When a two-dimensional structure of Ge2SeTe in No. 11 (1 layer) is calculated with HSE06@PBE, the ionisation energy is 4.36 eV.
When neutral interstitial gallium in AsBGaP in No. 156 (36-atom cell) is calculated with AM05, the electronic density of states near the Fermi level (within about 0.4 eV) is 0.120 states/eV per atom.
When a sheet of W2MoS6 in Cm (2 layers) is calculated with DFT (LDA) (remark: doubtful), the conduction band minimum below the vacuum level is 4.23 eV.
We ran DFT-PBEsol on scandium-site mercury in a sheet of GeSc2Te4 (1 in 8) and found that its computed maximum bandgap in the neighbourhood of the Fermi energy is 0.245 eV and its computed HOMO-LUMO gap is 0.000 eV.
When MgS3SeZn3(11-20) in No. 160 (7.9 Å film) is calculated with DFT-PBE, the conduction band minimum below the vacuum level is 3.57 eV.
When GaInS3(11-20) in No. 161 (9.5 Å film) is calculated with PBEsol+D3, the ionisation energy is 6.32 eV.
When the (010) surface of HfTaSi in Ima2 (9.5 Å film) is calculated with DFT-PBEsol, the WF is 3.52 eV.
When neutral antisite antimony on the tantalum sublattice in Nb3Sb4Ta in No. 25 (32-atom cell, from the pure elements) is calculated with DFT-PBE, the formation energy E_f is 2.37 eV.
When Ge4SiSn3 in No. 215 is calculated with DFT-PBE, the formation energy is 0.07 eV per atom.
We ran r2SCAN+rVV10 on N2ScY(110) in No. 123 (9.5 Å film) and found that its conduction band minimum below the vacuum level is 2.86 eV.
When a sheet of WMoSe2Te2 in Pmn21 (1 layer) is calculated with r2SCAN+rVV10 (remark: doubtful), the conduction band minimum below the vacuum level is 4.65 eV.
When nitrogen-site germanium (site 1 of 4) in Ga3N4Y in No. 156 (25% Ge) is calculated with DFT-HSE06, the computed HOMO-LUMO gap is 0.000 eV.
When Nb6SnPb in Pm-3 is calculated with MACE-MPA-0 (machine-learned potential), the cell volume per atom is 19.2 A^3/atom.
When CrNbP in No. 62 is calculated with DFT-r2SCAN, the computed bandgap is 0.00 eV.
When Al2As2GaP in No. 44 is calculated with DFT-PBEsol, the unit-cell edge length a is 3.960 Å, the unit cell dimension b is 11.88 Å, the c-axis lattice parameter is 5.602 Å, the mass density is 3.836 g/cm^3, the mean distance to the closest neighbouring atom is 2.397 Å and the average nearest-neighbor distance around Ga (CN = 4) is 2.418 Å.
We ran revPBE+D3(BJ) on a (11-20)-oriented slab of CsI2Rb (about 11 Å thick ({110} on the underlying cubic axes), with K for the outermost Rb) and found that its conduction band minimum below the vacuum level is 1.59 eV.
We ran DFT-PBE on L12 PdPt3(111) (6.9 Å film) and found that its WF is 5.61 eV.
When NbO9Sr3Ta2 in No. 164 is calculated with DFT-r2SCAN, the mass density is 7.256 g/cm^3, the mean distance to the closest neighbouring atom is 2.169 Å, the unit-cell edge length a is 5.706 Å, the c-axis lattice parameter is 6.994 Å, the average nearest-neighbor distance around Ta (CN = 6) is 2.006 Å and the average nearest-neighbor distance around Nb (CN = 6) is 2.042 Å.
We ran GFN1-xTB (tight binding) on Ge3Si5Sn2 in No. 160 and found that its VRH shear modulus G is 25.78 GPa, its E_VRH is 68.79 GPa, its elastic constant C11 is 100.9 GPa, its elastic constant C12 is 58.74 GPa, its elastic constant C13 is 41.75 GPa and its elastic constant C33 is 138.5 GPa.
We ran DFT-r2SCAN on Al4Cu3(100) in No. 12 (13.1 Å film) and found that its electronic density of states near the Fermi level (within about 0.2 eV) is 0.325 states/eV per atom.
When α-cristobalite-like carbon dioxide(001) in No. 92 (9.9 Å film) is calculated with WC, the computed smallest valence-to-conduction band gap at the same k-point is 5.395 eV.
When NbW2(001) in No. 139 (9.7 Å film) is calculated with DFT-PBE, the WF is 4.09 eV.
We ran WC on CoCuRu2(110) in No. 47 (8.4 Å film) (remark: doubtful: it includes the strain energy of another functional's geometry) and found that its γ_surf is 2.24 J m⁻².
We ran DFT-PBE on a neutral C vacancy (site 3 of 3) in Ta2Nb2C3 in R3m (28-atom cell, from the pure elements) and found that its formation energy E_f is 0.75 eV.
When S3SeZn4 in No. 38 is calculated with Stillinger-Weber (force field), the cell volume per atom is 20.8 A^3/atom.
We ran DFT-PBE on the (11-20) surface of MnFeNi in P3m1 (6.1 Å film) (remark: doubtful) and found that its WF is 4.45 eV.
We ran PBE0@PBE on GeN2OSi in No. 4 and found that its computed bandgap is 5.89 eV.
When phosphorus-site silicon in AlNa3P2 in No. 15 (1 in 8) is calculated with DFT-PBEsol, the net spin magnetization integrated over the cell is 1 μ_B and the maximum spin magnetic moment on a single atom is 0.165 μ_B.
We ran DFT-PBEsol on Bi2Pb2Te5(010) in No. 8 (12.7 Å film) and found that its conduction band minimum below the vacuum level is 3.98 eV.
As measured, BGeLiO4 (I-4) has a volume of 9.99 Å³/atom (diffraction). We ran DFT-r2SCAN on BGeLiO4 in No. 82 and found that its cell volume per atom is 10.0 A^3/atom.
When germanium-site gallium in Fe2GeO4 in No. 141 (1 in 4) is calculated with vdW-DF2, the electronic density of states near the Fermi level (within about 0.4 eV) is 0.435 states/eV per atom, the spin polarisation near the Fermi level is -98.17 %, the net spin magnetization integrated over the cell is 33 μ_B and the maximum spin magnetic moment on a single atom is 3.613 μ_B.
When MoSi6W2(001) in No. 71 (19.4 Å film) is calculated with DFT-PBE, the electronic density of states near the Fermi level (within about 0.2 eV) is 0.344 states/eV per atom.